First-principles data

crystal; symmetry; system; theory; result; experimental value
Ca2N4SrW; Pbca, No. 61; -; DFT-r2SCAN; V/N 16.7 Å^3/atom; volume = 16.82 Å³/atom (diffraction)
SiS2; P42/nmc; (001) surface; r2SCAN+rVV10; "electron affinity (semilocal DFT) 3.98 eV; ionisation potential from a semi-local functional 5.82 eV"; -
Ba2O5Se(100) surface; P2_1/c, No. 14; -; r2SCAN+rVV10; "ionisation potential from a semi-local functional 4.20 eV; electron affinity (semilocal DFT) 1.95 eV"; -
As2SrZn2(0001) surface; P-3m1, No. 164; against: InP; r2SCAN+rVV10; "ionisation potential from a semi-local functional 4.63 eV; electron affinity (semilocal DFT) 3.89 eV"; -
NdMn4Si2; P42/mnm; -; DFT-r2SCAN; "mass density 5.92 g/cm3; energy relative to the most stable decomposition products -16 meV/atom; electronic DOS g(E_F) 0.44 per eV per atom"; -
Y2GaSn; P21/m; -; r2SCAN+rVV10; V/N 25.4 Å^3/atom; -
HoTe6Tl9(112) surface; I4/m, No. 87; -; r2SCAN+rVV10; surface energy per unit area 0.36 J/m^2; -
Au3Zr(021) surface; Pmmn, No. 59; -; DFT-PBEsol; work function 4.59 eV; -